r²SCAN predicts that NaRhTe2 in R-3m has a volume of 25.4 Å^3/atom.

LDA gives Mg2CdZnO4 in R-3m a volume of 10.0 Å^3/atom.

PET-OMat-S (machine-learned potential) gives ZnO in P3m1 a volume of 12.4 Å^3/atom. As measured, ZnO (P63mc) has a volume of 11.80 Å³/atom (diffraction).

SCAN+rVV10 gives LiAlS2 in P-3m1 a volume of 15.6 Å^3/atom.

CHGNet 0.3.0 (machine-learned potential) gives LaNiO4 in P-1 a volume of 13.2 Å^3/atom.

r²SCAN gives Cd7HgSe8 in P3m1 a volume of 29.0 Å^3/atom.

HSE06 predicts that HfZrGa in P63/mmc has a volume of 19.7 Å^3/atom.

PBEsol predicts that Pd2AgGa in I4/mmm has a volume of 14.8 Å^3/atom.

optPBE-vdW gives Li2ZnSiSe2S2 in C2 a volume of 21.5 Å^3/atom.

r2SCAN+D3(BJ) predicts that TiZr2S2Se4 in C2/m has a volume of 23.4 Å^3/atom.

vdW-DF3-opt2 predicts that Y2ZnAl3 in P63/mmc has a volume of 19.6 Å^3/atom.

optB86b-vdW gives ZrNbMoN3 in P-3m1 a volume of 10.9 Å^3/atom.

PBEsol predicts that SrRhO6I in P312 has a volume of 14.0 Å^3/atom.

vdW-DF2 gives WZ InAs (uniaxial strain ∥ [0001]: -1.6%) a volume of 32.1 Å^3/atom. In experiments on unstrained InAs (F-43m), the volume is 27.79 Å³/atom (diffraction).

GFN1-xTB (tight binding) gives β-Si3N4 (uniaxial strain ∥ [0001]: -1%) a volume of 11.3 Å^3/atom. Experiment gives unstrained Si3N4 (P63/m) a volume of 10.39 Å³/atom (150 K, diffraction).

LDA predicts that Si5Se7 in C2/m has a volume of 20.1 Å^3/atom.

r2SCAN-L gives TiAg2In in Fm-3m a volume of 18.2 Å^3/atom.

r2SCAN+D3(BJ) gives POFCl2 in P21/c (at 2 GPa) a volume of 18.5 Å^3/atom.

optB88-vdW predicts that La4CS2 in Cmmm has a volume of 27.7 Å^3/atom.

vdW-DF3-opt1 gives PdPtNi2Te8 in C2/m a volume of 23.4 Å^3/atom.

r²SCAN predicts that MgTe in F-43m (-3% biaxial strain in the (111) plane) has a volume of 32.5 Å^3/atom. As measured, unstrained MgTe (P63mc) has a volume of 33.00 Å³/atom (diffraction).

r²SCAN predicts that rock-salt CdS in Fm-3m (uniaxial strain ∥ [001]: +4.5%) has a volume of 20.7 Å^3/atom. Measurements on unstrained CdS (F-43m) find a volume of 24.81 Å³/atom (diffraction).

HSE06+D3(BJ) predicts that V4SeS7 in R3m has a volume of 17.4 Å^3/atom.

PBEsol gives PdNi2Tl in P4/mmm a volume of 14.1 Å^3/atom.